Al₃PSb₂ (I4̄m2) (-1% biaxial strain in the (110) plane) was studied in PET-OMAD-S+D3(BJ) (machine-learned potential), where its energy relative to the unstrained cell equals 1.377 meV/atom and its mean in-plane stress, positive in tension equals -0.878 GPa.

Rb₂TeO₄ (I4/mmm) was studied in SevenNet-l3i5 (machine-learned potential), where its lowest optical phonon at the zone centre (negative if imaginary) equals 85.36 cm⁻¹.

Within DFT-PBEsol, Ag4CaP2 (R-3m) is found to have a bulk modulus of 82 GPa.

Within DFT-HSE06, Al₂SiGeTe₆ (Cm) (remark: doubtful: it includes the strain energy of another functional's geometry) is found to have an energy of mixing from AlSiTe3 and AlGeTe3 in the C2/m structure of 1.113 meV/atom.

Sn₂ZrS₄Te₂ (P3m1) was studied in r²SCAN+rVV10, where its lowest optical phonon at the zone centre (negative if imaginary) equals 16.94 cm⁻¹.

Within GW (G0W0@HSE06), TeO3 (R-3c) (-4.5% biaxial strain in the (11-20) plane, other dimensions held) is found to have a theoretical band gap of 4.61 eV. In the lab, unstrained TeO3 (VF3-type rhombohedral (phase I, beta-TeO3), R-3c) shows a band gap of 3.25 eV (powder).

Cd₄TeS₃ (P4̄3m) was studied in DFT-r2SCAN, where its formation energy equals -0.73 eV/atom.

Ga2Sc3N5 (R3m) was studied in DFT-r2SCAN, where its hole mass (harmonic mean over directions) equals 0.799 m_e.

Within rVV10, W₂Se₃Te (P3m1) (-3% biaxial strain in the (0001) plane) is found to have an energy relative to the unstrained cell of 25.55 meV/atom and a mean in-plane stress, positive in tension of -6.348 GPa.

Within HSE12s, the cobalt hafnium niobium silicide Co₄HfNbSi₄ (Cmmm) (+2.4% uniaxial strain along [100]) is found to have a theoretical band gap of 0.00 eV.

Within DFT-PBEsol, SrAg2O2 (I41/amd) is found to have a hole mass (harmonic mean over directions) of 0.476 m_e, a shear modulus (Hill average) of 13.50 GPa, a Young's modulus (Hill average) of 38.24 GPa, an elastic constant C11 of 94.06 GPa and an elastic constant C12 of 37.88 GPa.

Ba₄BiSbO₈ (Cmmm) was studied in SevenNet-0+D3(BJ) (machine-learned potential), where its volume equals 18.0 Å³/atom.

the chromium tin oxide CrSnO₂ (P6₃/mmc) (+1.5% biaxial strain in the (11-20) plane, other dimensions held) was studied in PBEsol+DMFT, where its theoretical band gap equals 0.00 eV.

Within DFT-r2SCAN, Al2AsSb (R3m) (+1% uniaxial strain along [11-20]) is found to have a volume of 26.3 Å³/atom.

Within DFT-PBEsol, Sc₂CoRu₂Ir intermetallic (C2/m) is found to have a magnetic moment of 0.08 μB/atom.

Na2HgSiS2Se2 (Fmm2) was studied in DFT-HSE06 (remark: doubtful), where its hole mass (harmonic mean over directions) equals 0.993 m_e.

the gallium nitride GaN (P4₂/mnm) was studied in RPA@r²SCAN, where its formation energy equals -0.58 eV/atom. As measured, GaN (P63mc) has a formation enthalpy of -37.7 kcal/mol (N2 equilibrium pressure).

Cu₃TaS₂Te₂ (Cmm2) (at 6 GPa) was studied in HSE12s, where its theoretical band gap equals 1.62 eV.

Within DFT-PBEsol, Ca₂SbI (R3̄m) is found to have an elastic constant C13 of 17.21 GPa, an elastic constant C33 of 39.90 GPa, an elastic constant C44 of 15.86 GPa, a Poisson's ratio (Hill average) of 0.258, a longitudinal speed of sound in a polycrystal of 3.474 km/s and a transverse speed of sound in a polycrystal of 1.985 km/s.

Within WC, Mn2NiPt9 (P-3m1) (+1.6% biaxial strain in the (0001) plane) is found to have a density of states within about 0.4 eV of the Fermi level of 1.112 states/eV per atom, a spin polarisation near the Fermi level of 0.93 % and a largest spin moment on one atom of 3.720 μB.

Within HISS, HgSn3Te3Se (Amm2) (remark: doubtful) is found to have a theoretical smallest direct gap of 0.249 eV.

4H-Ge (-1.6% uniaxial strain along [11-20]) was studied in DFT-PBEsol (remark: without LO-TO splitting), where its highest zone-center phonon equals 291 cm-1. In experiments on unstrained Ge (diamond type, Fd-3m), the highest zone-centre phonon is 301 cm⁻¹ (Raman scattering).

Hf₃S₅Te (P31m) was studied in rVV10, where its hole mass (harmonic mean over directions) equals 0.608 m_e, its shear modulus (Hill average) equals 21.68 GPa, its Young's modulus (Hill average) equals 53.41 GPa, its elastic constant C11 equals 119.2 GPa and its elastic constant C12 equals 23.28 GPa.

Within r²SCAN+D4, the magnesium zinc selenide Mg₂Zn₃Se₅ (I4̄m2) is found to have an electron effective mass of 0.16 m_e.

C2HgN2 (I-42d) (at 2 GPa) was studied in r²SCAN+D3(BJ), where its change in volume equals -11.23 %.

Within ωB97X, the gallium aluminum nitride GaAl₂N₃ (I4/mmm) (-2.4% biaxial strain in the (001) plane, other dimensions held) is found to have a theoretical band gap of 9.35 eV. Experimentally, GaAl2N3 (alloy, P63mc) has a band gap of 4.87 eV (film, optical transmittance and reflectance).

Li₂IBr (I4̄2d) was studied in DFT-PBEsol, where its formation energy equals -1.51 eV/atom.

the scandium tungsten silicide ScW₂Si₂ (P4/mbm) was studied in DFT-r2SCAN, where its theoretical band gap equals 0.00 eV.

TiPtSSe₃ (Pm) was studied in r²SCAN+D3(BJ), where its lowest optical phonon at the zone centre (negative if imaginary) equals 93.64 cm⁻¹.

half-Heusler ZrPdSn (-1% biaxial strain in the (111) plane) was studied in DFT-HSE06, where its theoretical smallest direct gap equals 1.408 eV, its energy relative to the unstrained cell equals 3.537 meV/atom and its mean in-plane stress, positive in tension equals -2.609 GPa.

Within BEEF-vdW, WPt₈ intermetallic (I4/mmm) is found to have a density of states within about 0.2 eV of the Fermi level of 0.959 states/eV per atom.

Within MVS, CaCd₂PdPt intermetallic (Cmcm) (remark: doubtful) is found to have a density of states within about 0.2 eV of the Fermi level of 0.320 states/eV per atom.